[LDA] Ta2VN3 in P-62m: calculated band gap = 0.00 eV
[TPSS] rock-salt HfN, cell parameters taken from ScN: calculated band gap = 0.00 eV [measured: unstrained HfN (Fm-3m): band gap = 0 eV (a metal, no gap)]
[WC] rhombohedral ordered Sc0.5In0.5N in R-3m, rhombohedral, (0001)-plane biaxial strain: -1.2%: calculated band gap = 1.73 eV
[HSE06@PBE] rhombohedral InAlO3 in R32, rhombohedral, (0001)-plane biaxial strain: -4.5%: calculated band gap = 4.67 eV
[rSCAN] tetragonal HfSnSe4 in P-4m2, tetragonal, at p = 2 GPa: calculated band gap = 0.00 eV
[HSE06@PBE] trigonal ordered Mg0.25Zn0.75O in P3m1, trigonal, -1% axial strain in the [0001] direction: calculated band gap = 2.90 eV [measured: Mg0.25Zn0.75O (alloy, wurtzite, P63mc): band gap = 3.8 eV (film, 300 K, optical absorption)]
[PBEsol] hexagonal Ta3Al3C5 in P6_3/mmc, hexagonal: calculated band gap = 0.00 eV
[vdW-DF-C09] zinc-blende SnC: calculated band gap = 0.78 eV
[PBE] HfMoN in I-4m2: calculated band gap = 0.00 eV
[r2SCAN] orthorhombic Tl6SiGeF14 in Cmmm, orthorhombic, (100)-plane biaxial strain: +1.2%: calculated band gap = 3.90 eV
[HSE06@PBE] trigonal ordered WSe0.25Te1.75 in P3m1, trigonal: calculated band gap = 1.03 eV
[PBE] LiVF4 in I41md, +3.6% biaxial strain in the (100) plane, other dimensions held: calculated band gap = 0.00 eV
[AM05] orthorhombic MgSiAs2 in Pna2_1, orthorhombic: calculated band gap = 1.54 eV [measured: MgSiAs2 (I-42d): band gap = 1.83 eV]
[PBEsol] tetragonal CdSnO2 in P4/mmm, tetragonal: calculated band gap = 0.00 eV
[B3LYP] O3-type NaCrS2 in R-3m, rhombohedral: calculated band gap = 2.83 eV
[PW91] orthorhombic ordered Hf0.75Ti0.25N in Cmmm, orthorhombic: calculated band gap = 0.00 eV